First-principles data

crystal, symmetry, case, observed, functional, remark, result
C, Fd-3m, "(111) surface, 16.4 Å film, hydrogen-capped", -, PBEsol, -, ionization energy 3.44 eV
Sc2InAlGaN5, "Imm2, #44", -, -, PBEsol, doubtful: the cell and its end members may not have kept one structure, energy of mixing from Sc2InAl2N5 and Sc2InGa2N5 in the Imm2 structure 3.687 meV/atom
gamma-gallium(II) selenide, -, "free-standing 2D crystal, 2-layer slab", -, LDA, -, mean electron mass 0.13 m_e
Sb4Se3S3, -, sheet, -, HSEsol, doubtful: it includes the strain energy of another functional's geometry, energy of mixing from Sb2S3 and Sb2Se3 as such sheets 7.521 meV/atom
Cd3SeTe2(100), "I-4m2, #119", 6.8 Å thin film, -, HSE06@PBE, -, calculated band gap 2.07 eV
omega-Zr, P6/mmm, "(0001) surface, 5.2 Å film", "bulk Zr (ω, P6/mmm): band gap = 0 eV (a metal, no gap)", PBEsol, -, calculated band gap 0.00 eV
CdZnO2(010), "Pmc21, #26", 12.1 Å thin film, -, PBE, -, calculated smallest direct gap 0.486 eV
TiW(100), "Cmmm, #65", 7.9 Å thin film, -, PBEsol, -, density of states within about 0.2 eV of the Fermi level 1.257 states/eV per atom
PbZnO2, "P21/m, #11", -, -, HSE06+D3(BJ), -, calculated band gap 2.97 eV
Cu2NiSn, Pmmn, -, Cu2NiSn (Fm-3m): volume = 13.26 Å³/atom (diffraction), PBEsol, -, volume 13.3 Å³/atom
alpha-diplatinum silicide(100), -, 9.8 Å thin film, Pt2Si (I4/mmm): work function = 5.6 eV (approximate mid-value of reported values), PBEsol, -, work function 5.30 eV
ZrTa2C3(10-10), "P-3m1, #164", 5.5 Å thin film, -, r2SCAN, -, surface energy 3.79 J/m2
BiSb3Se2Te4, "Cm, #8", -, -, PBE+D3(BJ), -, volume 30.3 Å³/atom
zinc-blende gallium antimonide, -, "neutral Ga vacancy defect, cell size N_atoms = 32", -, r2SCAN, doubtful, net spin moment of the cell 0.000 μB; largest spin moment on one atom 0.000 μB
SnGe(110), "F-43m, #216", "slab thickness 6.6 Å, H-passivated", -, PBE, -, ionization energy 4.66 eV
chalcopyrite cadmium germanium arsenide(110), "I-42d, #122", 8.4 Å thin film, -, r2SCAN, -, mean distance to the nearest neighbour 2.462 Å; distance between the film's outermost nuclei 7.335 Å; shortest distance between two atoms 2.329 Å
Mg2MnB6, "C2/m, #12", -, -, PET-OMat-S (machine-learned potential), -, shear modulus (Hill average) 154.8 GPa; Young's modulus (Hill average) 377.4 GPa; Poisson's ratio (Hill average) 0.219; longitudinal speed of sound in a polycrystal 11.05 km/s; transverse speed of sound in a polycrystal 6.629 km/s; elastic Debye temperature 1057 K
Ga4AlP3As2, "Imm2, #44", -, -, PET-MAD-S 1.6+D3(BJ) (machine-learned potential), -, bulk modulus 75 GPa
Ga3AsSb2(010), "Imm2, #44", 12.9 Å thin film, -, LDA, -, ionization energy 4.69 eV
Ga3Al3Sb2P4, "Cm, #8", -, -, PBE, doubtful: it includes the strain energy of another functional's geometry, energy of mixing from GaAlP2 and GaAlSb2 in the Cm structure 32.01 meV/atom
ZrTiSi4, "F222, #22", "substitutional W on the Ti site, 16.7% W substitution", -, SCAN, -, density of states within about 0.4 eV of the Fermi level 0.306 states/eV per atom
TiNiSi2, "Pmn21, #31", -, -, MACE-MPA-0 (machine-learned potential), -, volume 12.9 Å³/atom
La2TiMoN4, "P-6m2, #187", "neutral C at an interstitial site, cell size N_atoms = 32", -, LDA, -, density of states within about 0.4 eV of the Fermi level 0.271 states/eV per atom
HfZrCN(11-20), "R3m, #160", 6.5 Å thin film, -, PBEsol, -, mean distance to the nearest neighbour 2.133 Å; distance between the film's outermost nuclei 4.802 Å; shortest distance between two atoms 2.098 Å
Ti2GaSi, Pmc21, -, -, PBEsol, doubtful: it includes the strain energy of another functional's geometry, energy of formation -0.65 eV/atom
BiSbSTe2, -, free-standing 2D crystal, -, revPBE, -, ionization energy 4.40 eV
Nb2CN, "R-3m, #166", -, -, PBE, -, density of states within about 0.2 eV of the Fermi level 0.311 states/eV per atom; mean Fermi velocity 7.211 10⁵ m/s
Hg2ZnTe3, "Cm, #8", "substitutional Cd on the Zn site, substituted fraction x = 1/5", -, SCAN, doubtful: it includes the strain energy of another functional's geometry, substitution energy -0.02 eV
WC-type niobium mononitride, -, "substitutional Ta on the Nb site, 5.56% Ta substitution", -, PBE, -, lattice constant a 2.959 Å; lattice constant c 2.882 Å; mean distance from the doped site to its 6 nearest neighbours 2.225 Å; change in volume per atom 0.011 %
V2NbC3, "P-3m1, #164", "substitutional W on the vanadium site, 25% W substitution", -, PBE, -, lattice constant a 3.058 Å; lattice constant c 7.429 Å; mean distance from the doped site to its 6 nearest neighbours 2.171 Å; change in volume per atom 2.642 %
hcp lithium metal, -, "neutral native Li interstitial, 48-atom supercell, referenced to the pure elements", -, optB88-vdW, doubtful: it includes the strain energy of another functional's geometry, defect formation energy 0.77 eV
In3GaTe4(010), "P-1, #2", 13.9 Å thin film, -, PBEsol, -, surface energy 0.36 J/m2